Calculated properties

[r2SCAN+U] Fe3VO6 (space group P1): maximum atomic magnetic moment μ_max = 3.90 μB, Js = 0.00 T
[DFT (r2SCAN)] tetragonal CuSnF7 (space group I4mm, tetragonal): formation enthalpy = -2.08 eV atom⁻¹
[DFT (r2SCAN)] tetragonal Pd3AuS4 (space group P4_2/m, tetragonal): formation enthalpy = -0.36 eV atom⁻¹
[DFT (r2SCAN)] BiFeO3 (space group P2/c): maximum atomic magnetic moment μ_max = 3.46 μB, Js = 0.00 T, lowest energy among non-FM spin configurations, referenced to FM = -373 meV per magnetic atom [experimental value: BiFeO3 (rhombohedral perovskite): saturation magnetisation 0.00616 T (weak ferromagnetism of antiferromagnet, polycrystalline film on glass); BiFeO3 (R3c): ordered moment 3.9 μB (for Fe, give or take 0.2, including the spin that spreads onto neighbouring oxygen, at 5 K, by inelastic neutron scattering, on a single crystal)]
[r2SCAN with spin-orbit coupling, self-consistent] tetragonal FeBrF2 (space group P4/nmm, tetragonal): MCA constant K from self-consistent r2SCAN calculations = -5.35 MJ/m³, MCA energy per magnetic atom calculated self-consistently with r²SCAN = -2.701 meV
[r2SCAN+rVV10] LiMnGaAs2 (space group Pmmn): maximum atomic magnetic moment μ_max = 3.86 μB, Js = 0.00 T, lowest energy among non-FM spin configurations, referenced to FM = -377 meV per magnetic atom
[DFT (r2SCAN)] monoclinic Np3Ir3Ga8 (space group C2/m, monoclinic): formation enthalpy = -0.64 eV atom⁻¹
[r2SCAN+D4] monoclinic scandium carbodiimide (Sc2(CN2)3) (space group C2/m, monoclinic): magnetic moment per atom = 0.00 Bohr magnetons per atom